Calculated properties

[r²SCAN+rVV10] CeVSb3 (Pbcm): net spin moment = 0.09 Bohr magnetons per atom [experiment: saturation moment per atom = 0.36 μB]
[DFT-r2SCAN] V6WMo3 (P21/m): net spin moment = 0.12 Bohr magnetons per atom
[r²SCAN+U] FeOF (Pnma): net spin moment = 0.00 Bohr magnetons per atom
[r²SCAN+U] MnOF (R-3m): net spin moment = 0.00 Bohr magnetons per atom
[DFT-r2SCAN] tetragonal Ac2CuO4 (I4/mmm): net spin moment = 0.00 Bohr magnetons per atom
[DFT-r2SCAN] orthorhombic GdNiAl2 (Cmcm): net spin moment = 1.84 Bohr magnetons per atom
[DFT-r2SCAN] Zr4MnPd (P4/mcc): net spin moment = 0.00 Bohr magnetons per atom
[DFT-r2SCAN] monoclinic Ca2CrN2 (C2/m): net spin moment = 0.00 Bohr magnetons per atom
[r²SCAN+rVV10] rhombohedral LaMn4Se8 (R-3m): net spin moment = 1.15 Bohr magnetons per atom
[r²SCAN+rVV10] KPdNpTe3 (P21/m): net spin moment = 0.00 Bohr magnetons per atom
[r²SCAN+rVV10] monoclinic Li2MnUTe4 (P2/m): net spin moment = 0.88 Bohr magnetons per atom
[DFT-r2SCAN] monoclinic Ag3AmF8 (C2/m): net spin moment = 0.00 Bohr magnetons per atom
[DFT-r2SCAN] tetragonal MnPd5S (P4/mmm): net spin moment = 0.00 Bohr magnetons per atom
[r²SCAN+rVV10] monoclinic NiAuTe4 (P2/m): net spin moment = 0.06 Bohr magnetons per atom
[r²SCAN+U] monoclinic cobalt ultraphosphate (P21/c): net spin moment = 0.00 Bohr magnetons per atom
[DFT-r2SCAN] tetragonal V6Ga2N (I4/mmm): net spin moment = 0.00 Bohr magnetons per atom
[r²SCAN+rVV10] monoclinic Rb2U2VSe6 (C2/m): net spin moment = 0.64 Bohr magnetons per atom
[DFT-r2SCAN] Ca2CrPt7P3 (I-4m2): net spin moment = 0.00 Bohr magnetons per atom
[DFT-r2SCAN] tetragonal Y3FePd12 (P4/mmm): net spin moment = 0.00 Bohr magnetons per atom
[DFT-r2SCAN] orthorhombic W3Cr3B4 (Amm2): net spin moment = 0.00 Bohr magnetons per atom
[DFT-r2SCAN] monoclinic Ni2Rh6Zn (C2/c): net spin moment = 0.51 Bohr magnetons per atom
[DFT-r2SCAN] orthorhombic V2RhIr5 (Amm2): net spin moment = 0.00 Bohr magnetons per atom
[r²SCAN+rVV10] Ag3ZrCl8 (C222): net spin moment = 0.03 Bohr magnetons per atom
[DFT-r2SCAN] monoclinic K3Cr(CN)6 (P21/c): net spin moment = 0.19 Bohr magnetons per atom